formula & symmetry & system & theory & remark & result & experiment \\
\hline
Ti$_2$CO & P$\bar{6}$m2 & - & SevenNet-0 (machine-learned potential) & - & bulk modulus B 221 GPa & - \\
TiNbAl$_6$ & C2/m & - & DFT-LDA & - & computed electronic band gap 0.00 eV & - \\
Zn$_6$WTeN$_8$ & Pm & - & GGA-PBEsol & - & cell volume per atom 12.3 Å³ per atom & - \\
Mn$_2$FeTe$_3$ & R32 & biaxially strained by -2.25% in the (0001) plane, cell otherwise fixed & GGA-PBE & doubtful & strain energy per atom 8.271 meV per atom & - \\
SnSiO$_4$ & P$\bar{3}$m1 & in the GeSiO$_4$ lattice & GGA-PBE & - & computed minimum direct band gap 3.092 eV & - \\
LaTi3Si4 & Pm & -3.6% biaxial strain in the (010) plane & revTPSS & - & DOS near E$_F$ (about ±0.2 eV) 0.590 states/eV per atom & - \\
FeRhAl$_2$ & Fm$\bar{3}$m & in the LiRhAl$_2$ lattice & GGA-PBE & - & computed electronic band gap 0.00 eV & - \\
NaCl-type scandium phosphide & - & - & PET-OMat-S (machine-learned potential) & - & formation energy -1.50 eV atom⁻¹ & formation enthalpy -343 kJ/mol (298 K, Knudsen effusion at 1767-2209 K) \\